crystal & space group & system & functional & remark & result & observed \\
\hline
VSn & I4/mmm & - & BLYP & - & density of electronic states g(E) within roughly 0.2 eV on either side of the Fermi level 0.794 states/eV per atom; average Fermi velocity 2.928 10⁵ m/s & - \\
PbCl2-type CaF2 & - & - & DFT-PBEsol & - & volume per atom 12.2 A^3/atom & CaF2 (Fm-3m): volume 13.59 Å³/atom (diffraction) \\
(1 1 0)-oriented Ge5Te6 surface & C2/m & 17.5-Å-thick slab & DFT-PBEsol & doubtful: the cells may differ in a second way, such as a distortion that only some of them made, so their differences needn't come from the stated change & electron work function 4.74 eV & - \\
MgRh2Zn2 & P4/mbm & - & DFT-PBEsol & without LO-TO splitting & maximum zone-center phonon frequency (no LO-TO splitting) 287 cm⁻¹ & - \\
Fe2MnSnN & P4/mmm & - & SOGGA & doubtful: it includes the strain energy of another functional's geometry & heat of formation -0.23 eV per atom & - \\
Sc2PdCu & Fm-3m & neutral Pd vacancy, 32-atom cell & DFT-PBEsol & - & density of electronic states g(E) within roughly 0.4 eV on either side of the Fermi level 0.803 states/eV per atom & - \\
(1 0 0)-oriented EuCuOSe surface & P4/nmm & 5.9-Å-thick slab & DFT-PBEsol & - & density of electronic states g(E) within roughly 0.2 eV on either side of the Fermi level 1.546 states/eV per atom; spin polarisation near the Fermi level 86.56 %; largest on-site spin moment 6.220 μ_B & - \\
Ba2MgAu6Al & - & film with its surfaces parallel to the (11-20) planes, about 10 Å thick, orientation given in the ordered crystal's axes, with silver in place of the outermost gold & DFT-r2SCAN & - & density of electronic states g(E) within roughly 0.2 eV on either side of the Fermi level 0.428 states/eV per atom & - \\